Computed values

Formula, Symmetry, Case, Method, Remark, Result, experimental value
Au2BiInO4, P-3m1, -, HSE06, -, calculated smallest direct gap 2.783 eV, -
Ti2CS2, I4/mmm, "+1% biaxial strain in the (001) plane, other dimensions held", PBE+D3(BJ), doubtful, density of states within about 0.2 eV of the Fermi level 0.268 states/eV per atom, -
ordered ZnS0.625Se0.375, P3m1, -, r²SCAN, -, lattice constant a 3.879 Å; lattice constant c 25.43 Å; density 4.611 g/cm³; mean distance to the nearest neighbour 2.357 Å; shortest distance from Zn to its first shell of neighbours 2.326 Å; longest distance from Zn to its first shell of neighbours 2.458 Å, -
Ti4CrN5, I4/m, -, r²SCAN, -, net magnetic moment 0.2 μB/atom, -
KScSn2O6, P4/mmm, -, AM05, -, mean electron effective mass 0.24 m_e, -
Th2SbN2, I4/mmm, "-3% biaxial strain in the (001) plane, other dimensions held", PBEsol, -, "density of states within about 0.2 eV of the Fermi level 0.218 states/eV per atom; energy relative to the unstrained cell 30.08 meV/atom; mean in-plane stress, positive in tension -7.781 GPa", -
ZnAl2Se4, -, sheet, PBE, -, ionization energy 4.7 eV, -
InSbTe3, -, "two-dimensional crystal, +1% biaxial strain in its plane", PBE, -, calculated band gap 0.4 eV, -
PbSe, F-43m, -, rev-vdW-DF2, -, energy relative to the rocksalt structure 266.9 meV/atom, -
C15 Au2Pb, -, +3.6% biaxial strain in the (110) plane, LDA, -, "energy relative to the unstrained cell 23.96 meV/atom; mean in-plane stress, positive in tension 4.910 GPa", -
TiTaAlC, P-3m1, +3% biaxial strain in the (0001) plane, LDA, -, density of states within about 0.2 eV of the Fermi level 0.317 states/eV per atom, -
Ag, Fm-3m, -, PBE, -, volume 18 Å³/atom, volume 16.87 Å³/atom (diffraction)
Ga2AlN3, Imm2, +2% uniaxial strain along [010], r2SCAN+rVV10+SOC, -, mean electron effective mass 0.22 m_e, -
TiMoAl2, P4/mmm, -, PBE, -, volume 16 Å³/atom, -
SnTiC2, R-3m, at 1.5 GPa, SevenNet-l3i5 (machine-learned potential), -, volume 12 Å³/atom, -
trigonal Te, P3_121, -, PBE+rVV10L, without LO-TO splitting, highest zone-center phonon frequency 126 cm-1, highest zone-centre phonon 141 cm⁻¹ (Raman at room temperature)
RbInH4, I-4m2, -, PBEsol, -, density 3.139 g/cm³; lattice constant c 4.333 Å, -
Mg3FeSi2O8, Pmc2_1, -, RPBE, -, calculated band gap 0.5 eV, -
Hf5C4N, R-3m, +1.2% biaxial strain in the (0001) plane, PBEsol, -, "density of states within about 0.2 eV of the Fermi level 0.153 states/eV per atom; energy relative to the unstrained cell 5.971 meV/atom; mean in-plane stress, positive in tension 6.581 GPa", -
ordered Ba0.5Ca0.5TiO3, Fm-3m, -, r²SCAN, -, volume 12 Å³/atom, -
SbAlP2, Cm, -, MACE-MPA-0 (machine-learned potential), -, formation energy -0.1 eV/atom, -
GaAlP2, R3m, +1.5% uniaxial strain along [1-100], GFN1-xTB (tight binding), -, "energy relative to the unstrained cell 1.558 meV/atom; uniaxial stress, positive in tension 1.523 GPa", -
Ru3IrO8, Cmmm, -1% biaxial strain in the (010) plane, r²SCAN, -, volume 10 Å³/atom, -
TlInNP, R3m, at 6 GPa, PBEsol, -, lattice constant a 3.750 Å; lattice constant c 19.27 Å; density 7.731 g/cm³; mean distance to the nearest neighbour 2.281 Å; shortest distance from P to its first shell of neighbours 2.468 Å; longest distance from P to its first shell of neighbours 2.500 Å, -
Ta5HfN6, P-62m, -, r²SCAN, -, volume 12 Å³/atom, -
Cu2NiSb, Fm-3m, -, SevenNet-l3i5 (machine-learned potential), -, volume 14 Å³/atom, -
4H-Ge, -, -, GFN1-xTB (tight binding), -, volume 24 Å³/atom, Ge (Fd-3m): volume 22.63 Å³/atom (diffraction)
Li2TaVO6, C2/m, -, LDA, -, volume 11 Å³/atom, -
In6AlN7, C2/m, -, HSE06+D3(BJ)-ATM, -, calculated band gap 1.0 eV, -
hexagonal close-packed La, -, -0.8% biaxial strain in the (0001) plane, PBEsol, without LO-TO splitting, highest zone-center phonon frequency 82 cm-1, -
BiAlS3, P2_1/m, -, AM05, -, mean electron effective mass 0.40 m_e, -
CaC6, Pm-3m, on the lattice of CaB6, r²SCAN, -, mean distance to the nearest neighbour 1.535 Å; mean distance from the C site to its 5 nearest neighbours 1.869 Å, -